DFT results

As measured, Cu (Fm-3m) has a volume of 11.58 Å³/atom (diffraction). Calculations on Cu (copper) in Fm-3m, cubic with GGA-PBEsol yield a V/N of 11.3 Å^3/atom.